* monoclinic Zn₃Ta₂O₈ [C2/c], Pd_{Ta}, on 1 of 4 sublattice sites: DD-RSH-CAM (remark: doubtful) calculated largest spacing between adjacent energy levels near the Fermi level 3.581 eV; vs measured: undoped Zn3Ta2O8 (C2/c): band gap 4.5 eV (powder, UV-Vis diffuse reflectance)
* orthorhombic perovskite SrHfO₃ [Pnma], P_{O} (site 1 of 2), on 1 of 24 sublattice sites: HSEsol calculated largest spacing between adjacent energy levels near the Fermi level 2.263 eV, calculated E_LUMO − E_HOMO 1.482 eV, net spin magnetic moment per cell 1 μ_B, maximum local spin moment 0.484 μ_B; vs measured: SrHfO3 (Pnma): band gap 6.1 eV (film, spectroscopic ellipsometry)
* alpha-Zn₃V₂O₈, Ti_{V}, on 1 of 4 sublattice sites: HSE06 (remark: doubtful: a hybrid seldom loses a moment, so this one has probably kept a false state from its start) calculated largest spacing between adjacent energy levels near the Fermi level 3.861 eV, calculated E_LUMO − E_HOMO 0.000 eV, net spin magnetic moment per cell 0.001 μ_B, maximum local spin moment 0.137 μ_B; vs measured: undoped Zn3V2O8 (Cmce): band gap 2.96 eV (powder, UV-vis absorption edge with integrating sphere)
* monoclinic CdZnSSe [Pm], Va_{S}× (site 4 of 4), periodic cell with 32 atoms: DSH calculated largest spacing between adjacent energy levels near the Fermi level 2.256 eV, calculated E_LUMO − E_HOMO 2.256 eV; vs measured: Cd0.5Zn0.5S0.5Se0.5 (wurtzite, P63mc): band gap 2.45 eV (film, 300 K, optical transmission)
* Mo₅S₇SeTe₂, I_{Te} (site 2 of 2) in a sheet, 16.7% I substitution: HSE06 (remark: doubtful) calculated largest spacing between adjacent energy levels near the Fermi level 0.844 eV
* pyrite-type GeN₂, C_{Ge}, on 1 of 16 sublattice sites: HSE06 calculated largest spacing between adjacent energy levels near the Fermi level 1.677 eV, calculated E_LUMO − E_HOMO 1.662 eV
* monoclinic Zn₆STe₅ [Pm]: DSH calculated largest spacing between adjacent energy levels near the Fermi level 2.060 eV, calculated E_LUMO − E_HOMO 2.060 eV
* cubic Fr₂NiF₆ [Fm3̄m]: HSE06 calculated largest spacing between adjacent energy levels near the Fermi level 4.122 eV, calculated E_LUMO − E_HOMO 4.122 eV
* monoclinic InAl₃P₄ [Cm], Va_{In}×, periodic cell with 48 atoms: r²SCANh (remark: doubtful) calculated largest spacing between adjacent energy levels near the Fermi level 1.272 eV, net spin magnetic moment per cell 3 μ_B
* rhombohedral CdAl₄P₄Se [R3m], Alᵢ×, periodic cell with 40 atoms: HSE06 calculated largest spacing between adjacent energy levels near the Fermi level 0.700 eV, calculated E_LUMO − E_HOMO 0.000 eV
* CaSnBr4 [C2/m], neutral Ca interstitial, 36-atom cell: HSE06 (remark: doubtful) calculated largest spacing between adjacent energy levels near the Fermi level 1.680 eV
* InGa5As3Sb3 [Pmm2], neutral As-on-Sb antisite (site 1 of 3), 24-atom cell: HSE06 calculated largest spacing between adjacent energy levels near the Fermi level 0.387 eV, calculated E_LUMO − E_HOMO 0.387 eV